Ni (Fm-3m) by DFT-LDA => N(E<sub>F</sub>) 1.731 states/eV per atom, mean magnitude of the group velocity on the Fermi surface 2.843 10⁵ m/s, spin polarization P close to the Fermi level -80.56 %, largest local spin magnetic moment μ<sub>spin</sub> 0.634 μB [measured: ordered moment = 0.62 μB (for Ni, neutron scattering)]
InGaSc2N4 (P3m1), P3m1 order with 30% unlike pairs by rSCAN (remark: doubtful: it includes the strain energy of another functional's geometry) => E<sub>form</sub> -1.11 eV atom⁻¹
Mo9PtNiCu (P4mm), +0.8% biaxial strain in the (001) plane by DFT (PBEsol) => lattice parameter along the a axis 3.906 angstrom, c lattice constant 11.45 angstrom, ρ 11.23 g/cm3, nearest-neighbor distance averaged over all atoms 2.709 angstrom, d<sub>min</sub>(Cu–first shell) 2.712 angstrom, distance from Cu to its farthest first-shell neighbor 2.762 angstrom
CoNi<sub>3</sub>Ge<sub>2</sub>Si<sub>2</sub> (Pmm2, No. 25) by DFT (PBEsol) => DOS within ~0.4 eV of E<sub>F</sub> 0.368 states/eV per atom